crystal, space group, case, measured, method, remark, V/N [Å^3/atom]
CSi7, No. 38, -, -, PET-OMat-S (machine-learned potential), -, 17.6
monoclinic lithium metavanadate, -, uniaxially strained by -3% along [001], -, PET-MAD-S 1.6 (machine-learned potential), -, 11.5
LiC, No. 71, -1.2% equibiaxial strain in (001), unstrained LiC (Immm): volume = 11.99 Å³/atom (diffraction), GGA-PBEsol, -, 11.2
TiPt2PdSi4, No. 6, -1.5% equibiaxial strain in (001), -, r²SCAN, -, 15.0
ordered Hf0.5Zr0.5O2, No. 14, -, -, RPBE, -, 13.2
magnetite (triiron tetraoxide), No. 227, P = 4 GPa, Fe3O4 (Fd-3m) at ambient pressure: volume = 10.49 Å³/atom (diffraction), PET-OMat-S (machine-learned potential), -, 10.3
SnWO5, No. 31, -, -, PET-OMat-S (machine-learned potential), doubtful, 14.6
ordered Al0.5Ga0.5Sb0.5As0.5, No. 8, -, -, r²SCAN, -, 26.0
rock salt lanthanum monosulphide, No. 225, -, volume = 25.08 Å³/atom (diffraction), DFT-LDA, -, 24.0
tetragonal WSi2, I4/mmm, -, volume = 13.48 Å³/atom (diffraction), PET-OMAD-S (machine-learned potential), -, 13.4
ordered MgS0.5Se0.5, No. 160, -, -, GGA-PBEsol, -, 24.3
Ti2MoCN2, No. 164, -, -, GGA-PBEsol, -, 9.7
ordered Ti0.5Zr0.5C, No. 123, -, -, DFT-LDA, -, 11.2
CaMg, No. 166, C2/m ordering, -, MACE-MPA-0 (machine-learned potential), -, 32.7
ordered Bi2S1.5Te1.5, No. 10, -, -, MACE-MPA-0+D3(BJ) (machine-learned potential), -, 30.0
SnMoSSe3, No. 156, -, -, PBE+D3(BJ), -, 21.4
ordered SrZr0.5Ti0.5O3, No. 25, -, -, GGA-PBE, -, 13.6
ordered AlIn0.5Ga0.5O3, No. 164, +1.6% equibiaxial strain in (0001), -, MACE-MPA-0 (machine-learned potential), -, 10.7
Zr6CN3, R3, -1.5% biaxial strain in the (0001) plane, -, PET-MAD-S 1.6 (machine-learned potential), -, 14.4
marcasite-type ruthenium diarsenide, No. 58, -, volume = 16.61 Å³/atom (diffraction), DFT-LDA, -, 16.6
Zr2CN, No. 12, +3.6% equibiaxial strain in (001), -, AM05, -, 13.0
La2NP, No. 166, -0.5% equibiaxial strain in (0001), -, GGA-PBE, -, 22.7
Ag3CuCo2Sn2, Amm2, +3% uniaxial strain along [100], -, GGA-PBEsol, -, 15.8
Mn2Fe5, No. 166, -, -, GGA-PBE, doubtful, 10.4
Fe9CoPtPd, Pm, -, -, EAM (force field), -, 11.8
2H-Si0.5Ge0.5, -, uniaxially strained by -1.2% along [0001], -, DFT-LDA, -, 20.4
ordered Hf0.5Zr0.5Se2, No. 11, uniaxially strained by -2% along [100], -, r²SCAN, -, 23.2
Ca2ZrPbO6, No. 123, -, -, DFT-LDA, -, 13.9
HfAgSn, No. 189, -, -, GGA-PBEsol, -, 20.1
B2 MgAg, -, P = 12 GPa, MgAg (Pm-3m) at ambient pressure: volume = 18.16 Å³/atom (diffraction), r²SCAN+rVV10, -, 15.7
IrCuAl6, No. 187, P = 2.5 GPa, -, revTPSS, -, 14.9
dhcp aluminium, No. 194, -, Al (Fm-3m): volume = 16.41 Å³/atom (diffraction), optB88-vdW, -, 17.2